DFT results

1. triclinic Al₃In₃P₅As (space group P1, No. 1): PBE+D3(BJ) (remark: doubtful: it includes the strain energy of another functional's geometry) excess enthalpy over a mechanical mixture of R3 In₆P₅As and R3 Al₆P₅As 8.770 meV per atom
2. monoclinic TaVO₅ (space group P2/m, No. 10): PBEsol enthalpy of formation -2.56 eV per atom
3. rock-salt NaCl (space group Fm-3m), (001) surface, 11.2 Å film: PBE0@PBE calculated minimum vertical band gap 7.132 eV [observed: bulk NaCl (Fm-3m): band gap 8.9 eV]
4. alpha-PbF2 (space group Pnma), (010) surface, 3.9 Å film: r2SCAN electron affinity (EA) 1.85 eV
5. Cs2TeI6 (space group Fm-3m), (111) surface, 20.1 Å film: r2SCAN E_vac − E_VBM 5.97 eV
6. (112̄0) trigonal InAuNiSn surface (space group P3m1, No. 156), 8.4-Å-thick slab: MACE-MPA-0 (machine-learned potential) E_surf 0.77 J/m2
7. (0001) trigonal TiW₂ surface (space group P3̄m1, No. 164), 11.0-Å-thick slab: PBEsol mean NN distance 2.602 Å, film thickness t from the outermost nuclear positions 9.403 Å, minimum interatomic distance 2.452 Å
8. ZrTi3O8 (space group I-42m): PBE calculated VBM–CBM gap 2.51 eV
9. Al: PW91 DOS within ~0.4 eV of E_F 0.403 states/eV per atom, unscreened plasma energy averaged over polarisation directions 12.44 eV, bulk resistivity × MFP, directional mean 5.038 10⁻¹⁶ Ω m² [observed: plasma energy 14.98 eV, product of resistivity and mean free path 7.6 10⁻¹⁶ Ω m² (single crystal, by Fuchs' model, residual resistivity against thickness)]
10. (010) orthorhombic Nb₂AsP surface (space group Imm2, No. 44), 5.1-Å-thick slab: PBE mean NN distance 2.519 Å, film thickness t from the outermost nuclear positions 3.417 Å, minimum interatomic distance 2.460 Å
11. (112̄0) rhombohedral Ba₂N surface (space group R3̄m, No. 166), 5.9-Å-thick slab: PBEsol WF 2.15 eV
12. (010) alpha′-Ga₂S₃ surface (space group Cc, No. 9), 9.8-Å-thick slab: PBE electron affinity (EA) 4.43 eV